Simulation summary

Crystal; Symmetry; System; measured; Theory; Remark; Result
SrCa2F6; No. 139; biaxial ε∥ = +1%, (001) plane; -; DFT (LDA); -; me* 0.56 mₑ
PbSi2C3; No. 156; at p = 3 GPa; -; DFT (PBE); -; calculated smallest valence-to-conduction band gap at the same k-point 1.275 eV
MgO; No. 225; +1.6% (111) biaxial strain, out-of-plane dimension fixed; unstrained MgO (magnesia, Fm-3m): band gap = 7.8 eV; DFT (PBE); -; calculated VBM–CBM gap 4.12 eV
Ca3IrNiO7; No. 107; -; -; PBE+U; -; "lattice parameter a 3.788 Å; lattice parameter c 20.89 Å"
MnCoB2; No. 11; -; -; DFT (PBEsol); -; "ρ_calc 7.207 g/cm3; mean nearest-neighbour (NN) spacing 1.951 Å; lattice parameter a 3.970 Å; unit cell dimension b 3.005 Å; lattice parameter c 5.234 Å; interaxial angle β in the conventional cell 90.66 °"
BaPbP; No. 187; -; -; DFT (PBEsol); without LO-TO splitting; highest optical phonon frequency at Γ 198 1/cm
Al; R-3m; -; Al (Fm-3m): volume = 16.41 Å³/atom (diffraction); DFT (r2SCAN); -; V/N 23.3 Å3/atom
IrCuAl; No. 12; -; -; DFT (r2SCAN); -; electronic density of states near the Fermi level (within about 0.2 eV) 0.485 states/eV per atom
rutile (TiO2); -; biaxial ε∥ = -0.5%, (001) plane; unstrained TiO2 (rutile, P42/mnm): static permittivity = 100 (ceramic); r2SCAN+D3(BJ); -; ε(0) 261.2
ordered Al0.5Ga0.5BN2; No. 38; -; -; DFT (PBEsol); without LO-TO splitting; highest optical phonon frequency at Γ 940 1/cm
ReSTe; -; sheet; -; DFT (PBEsol); -; "mean nearest-neighbour (NN) spacing 2.497 Å; out-of-plane distance between the outermost atoms 3.549 Å; lattice parameter a 3.196 Å; average distance from the Re site to its 6 nearest neighbors 2.571 Å"
zinc-blende ZnO; -; -; "ZnO (P63mc): Young's modulus = 125 GPa (ceramic, approximate, extrapolated to zero porosity, ultrasonic velocity); ZnO (zincite, P63mc): shear modulus = 46.8 GPa (single crystal, 298 K)"; PBEsol+U; -; "G_VRH 42.40 GPa; Young's modulus (Voigt–Reuss–Hill average) 115.9 GPa; C11 172.4 GPa; C12 131.1 GPa; C44 68.31 GPa"
Ba2HfNbO6; No. 123; -; -; MACE-MPA-0 (machine-learned potential); without LO-TO splitting; highest optical phonon frequency at Γ 627 1/cm
YCl; R-3m; -; -; rev-vdW-DF2; -; average Fermi velocity 0.918 10⁵ m/s
As2SeTe2; No. 160; -; -; PBE+D3(BJ); -; "G_VRH 32.11 GPa; Young's modulus (Voigt–Reuss–Hill average) 79.70 GPa; relative total energy (C2/m phase taken as zero) -43.62 meV per atom; ν_VRH 0.241"
Co2Cu3Al3; No. 187; -; -; DFT (PBE); -; V/N 13.2 Å3/atom
TaReS3Te; No. 156; -; -; optB88-vdW; -; formation energy per atom -0.60 eV/atom
Bi3SbTe6; No. 160; biaxial ε∥ = -1.5%, (0001) plane; -; PET-MAD-S 1.6+D3(BJ) (machine-learned potential); -; V/N 33.9 Å3/atom
In5ScN6; No. 157; -; -; DFT (r2SCAN); -; V/N 15.4 Å3/atom
GeSi3O8; C2; +2% biaxial strain in the (001) plane; -; MACE-MPA-0+D3(BJ) (machine-learned potential); -; V/N 14.8 Å3/atom
Zr9V4Ni; No. 194; -; -; DFT (PBE); -; V/N 19.5 Å3/atom
ordered Ga0.2Al0.8P; No. 8; -; -; DFT (PBEsol); -; calculated VBM–CBM gap 1.45 eV
LuZr; No. 8; -; -; DFT (PBEsol); -; V/N 24.6 Å3/atom
MgMnO2; No. 123; -; -; DFT (LDA); not the ground state; "electronic density of states near the Fermi level (within about 0.2 eV) 0.314 states/eV per atom; average Fermi velocity 3.360 10⁵ m/s; degree of spin polarisation around EF -31.99 %; highest spin moment of any atom 2.799 Bohr magnetons"
alpha-cristobalite SiO2; No. 92; at p = 12 GPa; SiO2 (P41212) at ambient pressure: volume = 14.27 Å³/atom (diffraction); non-SCC DFTB (tight binding); doubtful: it relaxed to a cell whose proportions differ from the given one's by over 8%; V/N 9.5 Å3/atom
La2Ni2In; No. 127; strained +4.5% in shear between [110] and [001]; -; DFT (r2SCAN); -; "mean nearest-neighbour (NN) spacing 2.790 Å; shortest Ni nearest-neighbour distance 2.535 Å; maximum distance from Ni to its first-shell neighbors 3.069 Å"
ordered Mg0.5Zn0.5O; No. 160; biaxial ε∥ = +2.4%, (0001) plane; -; PBEsol+D3(BJ); -; me* 0.23 mₑ
Ga2AlSbAs2; No. 6; -; -; DFT (r2SCAN); -; V/N 24.8 Å3/atom
ordered GaP0.5As0.25Sb0.25; No. 38; -; -; GFN1-xTB (tight binding); -; V/N 24.3 Å3/atom
Co2Pd; No. 164; -0.75% [0001] uniaxial strain; -; PET-OMat-S (machine-learned potential); -; V/N 12.5 Å3/atom
MgCd3Te4; Cm; +1.2% biaxial strain in the (010) plane; -; DFT (PBEsol); -; "strain energy 1.677 meV per atom; mean biaxial stress (tension positive) 0.732 GPa"
rhombohedral BiAlO3; No. 161; -; -; CHGNet 0.3.0 (machine-learned potential); -; V/N 11.4 Å3/atom